Calculated properties

[GGA-PBE] Ru₂SrBaO₆ (Amm2), +1.5% biaxial strain in (100), no Poisson relaxation: magnetic moment per atom = 0.1 μB/atom
[SevenNet-l3i5 (machine-learned potential)] Ni₂Pt₃Co (C2/m), under biaxial strain of -0.75% in the (001) plane: V/N = 14 Å^3/atom
[r²SCAN+rVV10] In₂PSb (P-4m2) (remark: doubtful: so small a gap may close between the k-points): calculated band-gap energy = 0.1 eV
[vdW-DF-C09] tungsten trisulphide (WS₃) (Pm-3m) (remark: doubtful: it includes the strain energy of another functional's geometry): formation energy from the elements = -0.2 eV/atom
[rigid-ion Morse (force field)] Zr2GeSiO8 (I-4), +2% biaxial strain in the (100) plane: V/N = 11 Å^3/atom
[GGA-PBE] Zr₂LaRbO₆ (Amm2), under biaxial strain of +2.4% in the (001) plane: E_strain = 14.42 meV/atom, mean in-plane normal stress in the tension-positive convention = 6.535 GPa
[GGA-PBE] WGeSi (Pm), under biaxial strain of -1% in the (001) plane: V/N = 14 Å^3/atom
[MACE-MPA-0 (machine-learned potential)] CuNi4GaSe8 (F-43m): K_0 = 73 GPa
[PET-OMAD-S (machine-learned potential)] AuZn3 (Pm-3m): V/N = 15 Å^3/atom [measured: AuZn3 (Pm-3n): volume 15.43 Å³/atom (diffraction)]
[GFN1-xTB (tight binding)] B₅P₃As₂ (R3m), under biaxial strain of +3% in the (0001) plane: V/N = 13 Å^3/atom
[r²SCAN] GaVZn₄O₇ (C2/c): maximum site-projected spin moment = 1.940 μB
[GGA-PBEsol] Na2Mn2AsSb (P4mm), -2.25% biaxial strain in the (001) plane, other dimensions held: average nearest-neighbour interatomic distance = 2.696 angstrom, shortest bond length from As to its first coordination sphere = 2.480 angstrom, distance from As to its farthest first-shell neighbor = 2.480 angstrom
[GGA-PBE] H₂CoSeO₅ (C2/c), under biaxial strain of -3% in the (001) plane: distance from H to its farthest first-shell neighbor = 1.004 angstrom, strain component in the direction normal to (001) = 2.110 %
[PET-MAD-S 1.6 (machine-learned potential)] PtPdSi (F-43m), -3% uniaxial strain along [001]: lowest zone-center optical phonon frequency (negative if imaginary) = 162.5 1/cm
[PBE+D3] In₂NP (P-6m2): V/N = 21 Å^3/atom
[PET-OMat-S (machine-learned potential)] BiGaPt₂ (Pmmn) (remark: without LO-TO splitting): highest Γ-point phonon frequency = 194 1/cm
[MACE-MPA-0 (machine-learned potential)] Ta₂PbLi₂O₇ (I4/mmm): lowest zone-center optical phonon frequency (negative if imaginary) = -66.41 1/cm
[GGA-PBEsol] rock-salt indium(III) nitride: calculated density = 8.563 g/cm^3, average nearest-neighbour interatomic distance = 2.320 angstrom, lattice parameter a = 4.641 angstrom, minimum pair distance r_min around In sites = 2.320 angstrom [measured: InN (wurtzite, P63mc): density 6.88 g/cm³ (300 K)]
[r²SCAN] InGaAs2 (P3m1), +0.75% biaxial strain in the (11-20) plane: lattice parameter a = 4.170 angstrom, c = 6.915 angstrom, calculated density = 5.366 g/cm^3, average nearest-neighbour interatomic distance = 2.515 angstrom, shortest bond length from In to its first coordination sphere = 2.599 angstrom, distance from In to its farthest first-shell neighbor = 2.661 angstrom
[RPBE] Mn₄ZnCdO₈ (F222), under biaxial strain of +3% in the (001) plane: maximum site-projected spin moment = 3.487 μB
[GW (G0W0@PBE)] SnSi₃C₄ (P-43m), under uniaxial strain of -1.2% in the [111] direction: calculated band-gap energy = 2.4 eV
[LAK] AlGaAs₂ (P3m1): electron band mass = 0.11 m0
[GGA-PBEsol] AlGaIn₆N₈ (P3m1), under uniaxial strain of -1.5% in the [0001] direction: orientationally averaged effective hole mass (harmonic average) = 0.159 m0, E_strain = 2.187 meV/atom, tension-positive uniaxial stress = -3.131 GPa
[HSE06@PBE] Ta₂AgLiO₆ (R32), under biaxial strain of +1.5% in the (0001) plane: calculated lowest direct band-gap energy E_dir = 4.000 eV
[PET-OMat-S (machine-learned potential)] WN (P63/mmc): modulus of rigidity (Hill average) = 205.5 GPa, isotropic Young's modulus in the Voigt–Reuss–Hill (VRH) scheme = 519.4 GPa, C11 = 636.7 GPa, C12 = 261.7 GPa, C13 = 201.7 GPa, C33 = 693.0 GPa [measured: WN (phase not stated): Young's modulus 390 GPa (single crystal)]
[GGA-PBE] rutile stannic oxide: V/N = 13 Å^3/atom [measured: volume 11.92 Å³/atom (diffraction)]
[AM05] ScAl₂N₃ (P3m1): orientationally averaged effective hole mass (harmonic average) = 1.887 m0
[GGA-PBEsol] GeHfO₄ (Cmmm): V/N = 11 Å^3/atom [measured: GeHfO4 (I41/a): volume 10.34 Å³/atom (diffraction)]
[GGA-PBE] cobalt monoaluminide (CoAl) (R-3m), FM (remark: doubtful: it includes the strain energy of another functional's geometry): formation energy from the elements = -0.2 eV/atom [measured: CoAl (Pm-3m): formation enthalpy -26.4 kcal/mol (298 K)]
[GGA-PBE] elemental silicon (Si), under 8 GPa pressure: V/N = 19 Å^3/atom [measured: Si (Fd-3m) at ambient pressure: volume 20.02 Å³/atom (298 K, diffraction)]
[r²SCAN] IrFe₂OsTa₄ (R-3m), -3.6% [0001] uniaxial strain, lateral dimensions fixed: average DOS within approximately ±0.2 eV of the Fermi level = 0.614 states/eV per atom, spin polarization near the Fermi level = 37.59 %, maximum site-projected spin moment = 2.042 μB, E_strain = 26.13 meV/atom, tension-positive uniaxial stress = -15.77 GPa
[HSE] cubic BaTiO3 (Pm-3m), +3.6% shear strain between [001] and [110]: calculated lowest direct band-gap energy E_dir = 2.985 eV [measured: unstrained BaTiO3 (Pm-3m): band gap 3.41 eV (thermal gap from high-temperature equilibrium conductivity (above 600 C), conductivity minimum vs PO2)]